DFT results

crystal & symmetry & case & method & result & measured \\
\hline
cobalt titanium oxide Co3TiO8 & No. 71 & - & DFT-r2SCAN & E_f -1.60 eV per atom & - \\
Tb-Mg-Cu-Al compound Tb2MgCu6Al9 & No. 191 & - & DFT-PBEsol & K_0 106 GPa & - \\
NbPo3 & Cmcm & - & PBEsol with the coupling to phonons, with spin-orbit coupling & γ (with SOC) 6.67 mJ/(mol K²) & - \\
samarium orthovanadate & No. 14 & - & r2SCAN+U & volume per atom 12.9 A^3/atom & SmVO4 (I41/amd): volume = 13.89 Å³/atom (diffraction) \\
MoHfTe2S2 & No. 164 & temperature: 300, bands: hse06 & derived from Boltzmann transport at a constant relaxation time (r2SCAN's bands fitted to HSE06's, with spin-orbit coupling), and from Boltzmann transport with scattering in proportion to the density of states (r2SCAN's bands fitted to HSE06's, with spin-orbit coupling) & two-model consensus thermoelectric power at 300 K with no doping -62 uV/K & - \\
KFeS2 & P21/c & - & DFT-r2SCAN & ρ 2.60 g/cm³; E_coh 3.88 eV per atom & KFeS2 (C2/c): density = 2.563 g/cm³ \\
titanium ruthenium beryllium silicide Ti2Ru4BeSi & No. 141 & (211)-oriented surface & DFT-r2SCAN & E_surf 2.65 J/m² & - \\
Pt-Zn compound PtZn4 & No. 229 & - & DFT-r2SCAN & r.m.s. velocity on the Fermi surface 3.02 10⁵ m/s; plasma energy along the a direction 1.22 eV; ħω_p,b 1.22 eV; Drude plasma frequency for E ∥ c 1.22 eV & - \\
MgHg3Te4 & P-43m & - & r2SCAN+rVV10 & E_f -0.36 eV per atom & - \\
GaCuSeS & No. 24 & - & strained cells' levels (r2SCAN, without spin-orbit coupling) & electron DP constant 6.9 eV & - \\
Sn2Ag3Si3P6 (110) & No. 217 & - & r2SCAN+rVV10 & E_surf 1.15 J/m² & - \\
LiGeNbO5 & No. 62 & - & r2SCAN+rVV10 & maximum acousto-optical figure of merit n⁶p²/(ρv³) for longitudinal sound waves 5.57 10⁻¹⁵ s³/kg; maximum Brillouin figure of merit n⁷p²/(ρv) 187 10⁻⁹ m² s/kg; dn_avg/dP 3.61 10⁻³ per GPa; maximum stress-optic constant C 10.23 per TPa & - \\
RuTeSe & No. 29 & - & optB86b-vdW & E_f -0.36 eV per atom & - \\
lutetium niobium carbide LuNb5C6 & No. 12 & - & DFT-r2SCAN & shear modulus G 205 GPa; tensile modulus 495 GPa & - \\
silver indium disulfide & No. 160 & - & DFT-r2SCAN & volume per atom 21.9 A^3/atom & AgInS2 (R-3m): volume = 19.76 Å³/atom (diffraction) \\
lanthanum zirconium nitride LaZrN2 & No. 166 & - & DFT-r2SCAN & volume per atom 14.6 A^3/atom & - \\
K2W2O7 & P21/c & - & r2SCANh & static relative permittivity 16.2 & - \\
TeSe & No. 152 & - & r2SCANh & calculated minimum vertical gap between the valence and conduction bands 1.69 eV; ρ 5.14 g/cm³; E_compound − E_competing phases -2 meV atom⁻¹ & Se0.5Te0.5 (alloy, P3121): optical gap = 0.75 eV (approximate, nominal composition, optical absorption) \\
copper mercury titanium telluride Cu2HgTiTe4 & No. 111 & temperature: 300 & Boltzmann equation in PET-MAD, on a structure that the potential relaxed and DFT didn't & relative weight of the Wigner coherence term in κ_lat at 300 K (BTE with an ML interatomic potential) 3.54 %; proportion of heat-carrying phonon scattering due to 4-phonon interactions at 300 K (Peierls-Boltzmann equation, machine-learning force field) 22.5 %; phonon MFP at 50% of cumulative κ_L at 300 K from the Boltzmann transport equation with an MLIP 46.5 nm; BTE-calculated a-axis lattice thermal conductivity κ_L at T = 300 K using a machine learning potential (MLP) 1.41 W m-1 K-1; lattice thermal conductivity along the b axis at 300 K from the Boltzmann transport equation with a machine-learning potential 1.41 W m-1 K-1; lattice thermal conductivity κ_L in the c direction at 300 K from the phonon BTE with a machine learning interatomic potential 1.20 W m-1 K-1 & - \\
aluminum orthoarsenate & No. 65 & temperature: 300, grain: 20 & Boltzmann equation in PET-MAD, on a structure that the potential relaxed and DFT didn't & direction-averaged κ_L for 20 nm grains at 300 K from the phonon BTE with an MLIP 13.98 W m-1 K-1 & - \\
Zr-Tc compound Zr8Tc & No. 148 & - & DFT-r2SCAN & magnetic moment per atom 0.00 μB/atom & - \\
BHS & Pnnm & - & HSE06+D3 & E_f -0.42 eV per atom & - \\
Th-Ir-Al compound Th2Ir3Al & No. 166 & - & DFT-r2SCAN & ρ 15.58 g/cm³; E_compound − E_competing phases 105 meV atom⁻¹; E_coh 7.11 eV per atom; DOS at E_F 0.74 per eV per atom & - \\
CoBO3 & No. 61 & - & DFT-r2SCAN & E_f -1.87 eV per atom & - \\